With PBEsol, we obtain for Ge3Sc5 (space group P63/mcm, hexagonal) (+3% biaxial strain in the (0001) plane) a cell volume per atom of 20.5 Å3/atom. Calculations on Sc4ZnCuGa2 (space group P4/mmm) with PBEsol yield a ΔHf of -0.51 eV per atom. With PBEsol, we obtain for Ba6N6ORe2 (space group R-3, rhombohedral) (+1.6% biaxial strain in the (0001) plane) an a-axis length of 8.179 Å, a lattice parameter c of 16.88 Å, a mass density of 6.603 g cm⁻³, an average nearest-neighbor distance of 2.229 Å, a minimum first-shell distance around N of 1.813 Å and a longest N bond length in the first coordination shell of 1.813 Å. Calculations on SbV2 (space group I4/mmm, tetragonal) with PET-OMat-S (machine-learned potential) yield a G_VRH of 59.70 GPa, a Young's modulus E in the Hill approximation of 157.7 GPa, a C11 of 219.5 GPa, a C12 of 101.2 GPa, a C13 of 107.9 GPa and a C33 of 248.7 GPa. Measurements on unstrained TlCl (Pm-3m) find an electronic permittivity of 5 (low temperature) and a refractive index of 2.247 (at 589 nm, 298 K). Calculations on B1 thallous chloride (+1% biaxial strain in the (110) plane) with GAM yield a lowest optical phonon frequency at Γ (imaginary shown as negative) of 56.71 1/cm, a one-third of the trace of the high-frequency dielectric tensor of 3.745 and an orientationally averaged refractive index in the long-wavelength limit of 1.935. Experiment gives NiGe (Pnma) a volume of 13.40 Å³/atom (diffraction). Calculations on NiGe (nickel monogermanide) (space group C2/m, monoclinic) with PBEsol yield a cell volume per atom of 13.1 Å3/atom. Calculations on Cs2LiCrBr6 (space group P-3m1) (spins parallel) with PBE0 yield a net magnetic moment μ of 0.30 μ_B/atom. Calculations on C4H7BrINS2 (space group Cc, monoclinic) with HSE06 yield a ΔHf of -0.16 eV per atom.